First-principles data

Q: What does r²SCAN give for rhombohedral ordered In0.25Ga0.75Sb (R3m, No. 160)?
A: The formation energy per atom is -0.21 eV/atom.

Q: What does r²SCAN give for alpha-VAg3O4 (biaxial ε_∥ = -2.25%, (001) plane) (remark: without LO-TO splitting)?
A: The highest optical phonon frequency at Γ is 812 cm-1.
As measured, unstrained VAg3O4 (C2/c) has a highest zone-centre phonon of 822 cm⁻¹ (powder, 295 K, Raman spectroscopy).

Q: What does SevenNet-l3i5 (machine-learned potential) give for MnCoPdNi (Pmm2) (-1% biaxial strain in the (010) plane) (remark: doubtful: it relaxed to a cell whose proportions differ from the given one's by over 8%)?
A: The volume per atom is 12.2 Å3/atom.

Q: What does PBEsol give for elpasolite YNaCs2F6?
A: The calculated electronic band gap is 7.08 eV.

Q: What does LDA (VWN) give for CoPdGe2 (P21) (-3% biaxial strain in the (001) plane)?
A: The average DOS within approximately ±0.2 eV of the Fermi level is 0.517 states/eV per atom.

Q: What does GW (G0W0@PBE) give for hexagonal BN (P-6m2, No. 187)?
A: The calculated lowest direct bandgap is 6.125 eV.
In experiments on BN (hexagonal (h-BN), P63/mmc), the smallest direct gap is 6.45 eV (film, doped, 300 K, photocurrent excitation spectroscopy).

Q: What does PBE give for tetragonal AlCo2Gd2As (P4mm, No. 99)?
A: The magnetic moment per atom is 2.32 μB per atom.

Task: estimate the LDA result for InP (R-3m) (at 12 GPa).
Answer: cell length a 3.900 Å, c 19.78 Å, theoretical density 5.575 g/cm^3, average nearest-neighbor distance 2.281 Å and mean distance between the indium site and the 4 closest atoms 2.479 Å
In experiments on InP (zincblende, F-43m) at ambient pressure, the density is 4810 kg/m³ (298 K).